- Mn3Sn (space group P63/mmc, no. 194): LAK total magnetic moment per atom 2.32 μB per atom
- Hf2N3V (space group P21/m, no. 11), ferromagnetic configuration: LDA total magnetic moment per atom 0.00 μB per atom
- Cs3Fe2O4 (space group Cmcm): PBE+U total magnetic moment per atom 0.78 μB per atom
- BiMn (space group P63/mmc, no. 194), -2.25% biaxial strain parallel to (11-20): LDA total magnetic moment per atom 1.44 μB per atom; vs expt.: BiMn (P63/mmc): net moment = 2.05 μB/atom (at 5 K, by magnetometry, on a single crystal)
- BaO6Ru2Sr (space group Fm-3m, no. 225), -0.5% biaxial strain parallel to (111): LDA total magnetic moment per atom 0.20 μB per atom
- C15 Co2Nb (space group Fd-3m, no. 227): GGA-PBE (remark: doubtful) total magnetic moment per atom 0.15 μB per atom
- Co2Fe3Ni (space group Cmmm, no. 65), same cell size and shape as Fe3Co2Pd: revPBE total magnetic moment per atom 2.13 μB per atom
- AlFe2Mn (space group R-3m, no. 166): LDA (remark: doubtful) total magnetic moment per atom 0.00 μB per atom; vs expt.: AlFe2Mn (Fm-3m): saturation moment per atom = 0.3425 μB (2 K, spontaneous magnetization)
- O4VZr (space group Pmc21, no. 26), ferromagnetic configuration: HSE03 total magnetic moment per atom 0.17 μB per atom
- glaserite-type K3O8ScV2: r²SCAN total magnetic moment per atom 0.00 μB per atom
- Fe2Mn2Ni3Pd (space group P4mm, no. 99): GGA-PBEsol total magnetic moment per atom 1.86 μB per atom
- FeBr2, sheet, +3% biaxial strain in its plane: GGA-PBEsol total magnetic moment per atom 1.33 μB per atom
- MnSiN2 (space group Pna21), +3.6% biaxial strain in the (001) plane: r²SCAN total magnetic moment per atom 0.00 μB per atom
- Co2PtNi (space group Cmmm), -2.25% uniaxial strain along [001]: GGA-PBEsol total magnetic moment per atom 1.10 μB per atom
- BaFe2Se4 (space group P6322): GGA-PBE total magnetic moment per atom 0.00 μB per atom
- TiTaAl4 (space group F222): r²SCAN total magnetic moment per atom 0.17 μB per atom
- CeNO4 (space group Cmcm, no. 63), under uniaxial strain of -1.5% in the [100] direction: GGA-PBE total magnetic moment per atom 0.17 μB per atom
- PtTaVS6, sheet: LDA total magnetic moment per atom 0.22 μB per atom
- Ni5Sc (space group P6/mmm, no. 191), +2.4% biaxial strain parallel to (10-10): r²SCAN total magnetic moment per atom 0.33 μB per atom
- CrO6Pb2Ti (space group P4/mmm, no. 123): GGA-PBE total magnetic moment per atom 0.20 μB per atom
- MoSSe3V (space group P3m1, no. 156), same cell size and shape as WMoSSe3: r²SCAN total magnetic moment per atom 0.17 μB per atom
- Eu5Ga3Pt2 (space group Cmcm, no. 63): PBE+U total magnetic moment per atom 3.64 μB per atom
- MnCoAs4 (space group P2/m), -1% biaxial strain in the (001) plane: GGA-PBEsol total magnetic moment per atom 0.14 μB per atom
- MnSe3Sn (space group R3, no. 146): r²SCAN total magnetic moment per atom 0.77 μB per atom